Calculated properties

RbFeF4 (rubidium tetrafluoroferrate(III)) (P4/mbm)
functional: r²SCAN
magnetization μ_0M (r2SCAN): 0.00 T

BaCaGa4O8 (Imm2)
functional: GGA-PBE
mean atomic volume: 14 Å³ per atom
lab value: volume = 14.01 Å³/atom (293 K, diffraction)

NaMn(CN)3 (R-3)
functional: r²SCAN
formation enthalpy: -0.1 eV/atom

CuPS (Cmc21)
functional: HSEsol
calculated lowest direct bandgap: 1.95 eV
volumetric mass density: 4.14 g/cm³
formation energy with respect to competing phases: 34 meV atom⁻¹

CaReO3 (Pnma)
functional: r²SCAN
net spin moment: 0.0 μ_B/atom

Ni2O(SO4) (I41/amd)
functional: r2SCAN+U
maximum magnetic moment on an individual atom: 1.69 μ_B
J_s: 0.00 T
energy gain of the FM state over the most stable alternative spin configuration: -1.8 meV per magnetic atom

LiI (C2/c)
functional: GGA-PBE
formation enthalpy: -1.2 eV/atom
lab value: LiI (Fm-3m): formation enthalpy = -65.07 kcal/mol (298 K)

NbMn6Ge6 (Immm)
functional: r²SCAN
formation enthalpy: -0.2 eV/atom

Pb2SrCl6 (P-62m)
functional: HSE
calculated lowest direct bandgap: 4.23 eV

Nowotny–Juza CdLiP
functional: r²SCAN
mean atomic volume: 19 Å³ per atom

Na3YC3O9 (Ama2)
functional: HSE
formation enthalpy: -2.1 eV/atom

Al2FeLi3O6 (C2/m)
functional: r2SCAN+U
remark: the magnetic order is undecided
net spin moment: 0.0 μ_B/atom

Gd2S3-type Sc2O3 (Pnma)
functional: HSE
mean atomic volume: 10 Å³ per atom
lab value: Sc2O3 (Ia-3): volume = 11.89 Å³/atom (296 K, diffraction)

Na3As-type sodium phosphide
functional: r2SCAN+rVV10
calculated bandgap: 1.0 eV

MgBaS2 (R-3m)
functional: r2SCAN+rVV10
mean atomic volume: 24 Å³ per atom

Cr2CuKO8 (C2/m)
functional: r2SCAN+U
volumetric mass density: 3.22 g/cm³

wurtzite manganese(II) oxide
functional: r2SCAN+U
m_net per magnetic atom (spins free to rotate): 0.00 μ_B

Ni6MnGe6 (P6/mmm)
functional: r²SCAN
formation enthalpy: -0.2 eV/atom

Ga2AuAgO4 (R3m)
functional: HSE
calculated bandgap: 0.8 eV

PbCsAs (R3m)
functional: r2SCAN+rVV10
bulk modulus: 25 GPa

Mg6SiSb2Te (Cmmm)
functional: GGA-PBE
formation enthalpy: -0.3 eV/atom

ScVF6 (Imma)
functional: r2SCAN+U
formation enthalpy: -3.7 eV/atom

U2OsB6 (Pbam)
functional: r²SCAN
net spin moment: 0.0 μ_B/atom

AcNiO3 (Pm-3m)
functional: r2SCAN+U
mean atomic volume: 12 Å³ per atom